First-principles data

Mo7Zr (No. 229) by phonons alone in r²SCAN, at 300 K -> electron MFP at 300 K (r²SCAN, incl. SOC correction if any) 15.0 nm, phonon-limited electrical resistivity at 300 K 6.19 μΩ-cm
Mg3TeSe2 (C2/c), temperature: 300, grain: 20 by r2SCAN -> r2SCAN Boltzmann-transport lattice thermal conductivity κl along the best-conducting direction at 300 K 1.96 W/(m K), isotropic average of the lattice thermal conductivity tensor at 300 K without isotopic disorder (phonon Boltzmann equation, r2SCAN meta-GGA) 1.82 W/(m K), four-phonon contribution to the total scattering rate of heat-carrying phonons at 300 K (BTE, r2SCAN) 14.5 %, mean free path above which phonons carry half of the heat at 300 K (Boltzmann transport, r²SCAN) 18.7 nm, aa component of the lattice thermal conductivity tensor at 300 K (BTE with r2SCAN force constants) 1.91 W/(m K), r2SCAN lattice thermal conductivity κL in the b direction at 300 K from the phonon Boltzmann equation 1.68 W/(m K)
AgTe2Y (No. 113) by r²SCANh -> εs 16.4
Lu3Sb5O12 (I-43m) by G₀W₀@r²SCAN (with r²SCAN's spin-orbit coupling added) -> computed Eg^dir (G0W0+SOC) 4.90 eV, smallest vertical gap minus band gap by single-shot GW including spin-orbit effects 0.02 eV
ScCu2 (Imma) by linear response in r²SCAN -> dimensionless e-ph coupling constant 0.55
GeS2 (Fd-3m), (311) surface by r2SCAN -> specific surface energy 0.23 J/m2
CuAl2-type BCr2 by r²SCAN, from the Fermi surface -> mean plasma frequency 4.18 eV
CuScSi (No. 62) by phonons alone in r²SCAN, at 300 K -> r2SCAN electron mean free path at 300 K 7.4 nm
Ge3O8Si(02-21) surface (No. 154) by r2SCAN -> specific surface energy 1.43 J/m2
HgMgSe2 (No. 122), temperature: 300, bands: hse06, carriers: holes, doping: 19 by perturbation theory (r²SCAN) -> electronic contribution to the dielectric constant as entered in AMSET 6.5
LiNb3O8 (No. 14) by HSE06 -> cell volume per atom 11.4 Å3/atom; vs measured: volume 11.39 Å³/atom (diffraction)
CuIn2PSe2 (No. 119), temperature: 300 by Boltzmann equation in PBEsol (remark: without scattering by electrons) -> isotropic average of κph at T = 300 K from the Peierls-Boltzmann equation at the PBEsol level 10.73 W/(m K), lattice thermal conductivity along the least conductive direction at 300 K (BTE, PBEsol) 9.10 W/(m K), PBEsol-BTE phonon thermal conductivity anisotropy factor (maximum/minimum) at T = 300 K 1.27
Sr2P2S6 (P21/c), (011) surface by r2SCAN -> specific surface energy 0.28 J/m2
HgSe2Te (No. 12) by HSE06 -> computed minimum vertical gap between the valence and conduction bands 1.16 eV
Al2CaO4 (No. 11) by r²SCAN+rVV10 -> mass per unit volume 3.66 g/cm³, ΔE vs. competing phases -16 meV atom⁻¹, cohesive energy 6.40 eV atom⁻¹; vs measured: Al2CaO4 (orthorhombic): density 2.98 g/cm³ (single crystal)
OSc2Sn2Sr2 (No. 139) by r²SCAN+rVV10 -> formation enthalpy -1.57 eV atom⁻¹
GeNb4Ni (No. 124) by r²SCAN+rVV10 -> bandwidth of hyperbolic dispersion 0.00 eV, CIELAB chroma 4, CIELAB lightness 81, CIELAB a* 0.00, CIELAB yellow-blue coordinate b* 4, lowest principal plasma energy 2.11 eV
Mo2O6W (No. 136) by r²SCAN+U (remark: without LO-TO splitting) -> highest Γ-point phonon frequency 819 cm^-1
Al2Fe3Si4(110) surface (No. 63), ISPIN = 1 by r2SCAN -> specific surface energy 1.93 J/m2
pyrite-type IrO2 by r²SCAN, with independent particles -> film extinction coefficient at 365 nm 0.71, n (film, λ = 365 nm) 2.89
Ag2GaSr (No. 62) by r2SCAN -> square root of the Fermi-surface average of v_F² 4.29 10⁵ m/s, ħω_p,a 1.76 eV, ωp (E ∥ b) 3.45 eV, unscreened plasma frequency along c 2.36 eV
GePdTe4 (No. 10) by r²SCAN+rVV10, from the optical spectrum -> plasma frequency of the conduction electrons 5.59 eV
TaV3 (No. 225) by r²SCAN, from the Fermi surface -> mean plasma frequency 3.76 eV
B6Mg (No. 221) by r2SCAN -> magnetization M 0.00 μB/atom